Simulation summary

monoclinic Cu₃AgIr [Cm, #8] / HSE06 / density of states N(E) averaged over approximately E_F ± 0.4 eV: 0.401 states/eV per atom
monoclinic TiCu₂S₃ [C2/m, #12] / PBEsol / shear modulus (VRH average): 30.74 GPa / Hill-averaged Young's modulus: 80.18 GPa / ν_VRH: 0.304 / polycrystalline longitudinal sound velocity: 4.889 km s⁻¹ / aggregate shear-wave velocity V_S: 2.594 km s⁻¹
VW2 [I4/mmm] / PBEsol+DMFT / calculated band-gap energy: 0.0 eV
orthorhombic Bi₂GeO₅ [Cmc2₁, #36], (100) in-plane biaxial strain of +0.75% / HSE12s / calculated minimum vertical band gap: 3.951 eV [expt.: Bi2GeO5 (orthorhombic, Cmc21): optical gap 3.35 eV (powder, nanostructure, from absorption edge near 370 nm, nanosheet microflowers, UV-vis diffuse reflectance)]
orthorhombic ZrMg₃ [Cmmm, #65] / BLYP / mean atomic volume: 23 Å3/atom
tetragonal ScSb₂O₄Cl [P4/mmm, #123] / r2SCAN / wavenumber of the lowest-lying optical phonon at the Brillouin zone centre (negative if imaginary): 71.99 cm-1 / κ_l,avg (300 K): 4.593 W/m-K / 300 K lattice thermal conductivity (LTC) transverse to the c axis: 6.075 W/m-K / phonon thermal conductivity along the c-axis at room temperature: 1.629 W/m-K / average lattice thermal conductivity of the isotopically pure crystal at room temperature: 4.614 W/m-K
cubic AlCu₂Ni [F-43m, #216] / r2SCAN / volumetric mass density: 7.578 g/cm3 / ⟨d_NN⟩: 2.474 Å / lattice parameter a: 5.713 Å / ⟨d⟩ from the Ni site to its 8 NNs: 2.474 Å
orthorhombic iron monoaluminide [Imma, #74], at p = 4 GPa / r2SCAN (remark: doubtful: the cells may differ in a second way, such as a distortion that only some of them made, so their differences needn't come from the stated change) / density of states N(E) averaged over approximately E_F ± 0.2 eV: 0.669 states/eV per atom / avg. Fermi velocity v_F: 3.554 10⁵ m/s / spin polarisation in the vicinity of the Fermi level: -55.45 % / largest atomic spin magnetic moment: 2.335 μ_B [expt.: FeAl (Pm-3m) at ambient pressure: ordered moment 0 μB (for Fe)]
tetragonal InAuBaGe₂ [I4mm, #107] / r2SCAN / volumetric mass density: 8.002 g/cm3 / ⟨d_NN⟩: 2.850 Å / lattice parameter a: 4.797 Å / c-axis lattice parameter: 10.72 Å / ⟨d⟩ from the In site to its 5 NNs: 2.809 Å
tetragonal CuK₄CsO₂S [P4/mmm, #123] / MACE-MPA-0 (machine-learned potential) / c44: 2.27 GPa / ν_VRH: 0.343 / polycrystalline longitudinal sound velocity: 3.390 km s⁻¹ / aggregate shear-wave velocity V_S: 1.657 km s⁻¹ / θ_D from elastic constants: 180.4 K
tetragonal Ga₂InYN₄ [I-4, #82], (001) in-plane biaxial strain of -3.6% / PET-OMat-S (machine-learned potential) / total energy per atom referenced to zero strain: 18.59 meV/atom / mean in-plane stress (negative in compression): -6.088 GPa
rhombohedral TaSiC₂ [R3m, #160] / r2SCAN (remark: doubtful) / c-axis lattice parameter: 16.59 Å
hydrophilite (calcium chloride) / B3PW91 / calculated minimum vertical band gap: 7.389 eV [expt.: band gap 10.5 eV (single crystal, XPS and quantum yield)]
tetragonal ZrCdRbCsO₄ [I-4, #82] / r2SCAN+D3(BJ) / ΔH_f: -2.3 eV per atom
tetragonal PtLaGe₃ [I4mm, #107] / r2SCAN+SOC / ΔH_f: -0.8 eV per atom
cubic Pt₄MgY₃Sb₄ [P-43m, #215] / HSE06 / calculated band-gap energy: 0.0 eV
trigonal InCdTlCl₆ [P312, #149] / PET-MAD-S 1.6 (machine-learned potential) / bulk modulus: 19 GPa
tetragonal InCoMn₂ [P4mm, #99] / SCAN / net magnetization: 2.2 μB/atom [expt.: InCoMn2 (F-43m): saturation moment per atom 0.475 μB (polycrystal, 5 K, SQUID)]
tetragonal Al₂RhZr [P4/mmm, #123] / PET-MAD-S 1.6 (machine-learned potential) / shear modulus (VRH average): 41.76 GPa / Hill-averaged Young's modulus: 114.3 GPa / c11: 174.8 GPa / c12: 157.4 GPa / c13: 105.2 GPa / c33: 218.6 GPa
cubic AlCoIrZr [F-43m, #216] / HSE06 / mean atomic volume: 15 Å3/atom
orthorhombic AlGa₂P₂As [Imm2, #44], (010) in-plane biaxial strain of +2% / PET-OMAD-S (machine-learned potential) / mean atomic volume: 22 Å3/atom
IrRh2Al3 [P4/mmm] / HSE06 / mean atomic volume: 13 Å3/atom
rhombohedral Au₂TlSb [R-3m, #166] / PET-OMAD-S (machine-learned potential) / ΔH_f: 0.1 eV per atom
1T-hafnium diselenide, uniaxial strain ε = -1.6% along [1-100] / rev-vdW-DF2 / total energy per atom referenced to zero strain: 2.412 meV/atom / stress along the uniaxial loading direction (positive for tension): -1.946 GPa
monoclinic B₄N₂AsP [Pm, #6] / HSE06 (remark: doubtful) / calculated band-gap energy: 0.5 eV
trigonal Pt₂LaSrP₂ [P-3m1, #164] / r2SCAN / lattice parameter a: 4.173 Å / c-axis lattice parameter: 8.597 Å / volumetric mass density: 8.691 g/cm3 / ⟨d_NN⟩: 2.680 Å
Cs3KLi2P2 [Pm], +1.12% shear strain between [001] and [010] / AM05 / total energy per atom referenced to zero strain: 0.091 meV/atom / shear stress: 0.073 GPa
alpha-beryllium oxide, [0001], [1-100] shear strain component = +5.4% / r2SCAN (remark: without LO-TO splitting) / highest Γ-point phonon frequency: 894 cm-1 [expt.: unstrained BeO (bromellite, P63mc): highest zone-centre phonon 1097 cm⁻¹ (Raman)]
orthorhombic Au₄K₂Rb₂Se₃S [Imm2, #44] / PBEsol / electron band mass: 0.37 m0
tetragonal PbHf₄SiAs₆ [I-42m, #121] / r2SCAN / ΔH_f: -0.6 eV per atom
rhombohedral ScZnSe₂ [R-3m, #166] / r2SCAN / mean atomic volume: 21 Å3/atom
orthorhombic InIr₂Y₂ [Immm, #71] / PBEsol / polycrystalline longitudinal sound velocity: 4.089 km s⁻¹ / aggregate shear-wave velocity V_S: 1.949 km s⁻¹ / θ_D from elastic constants: 236.8 K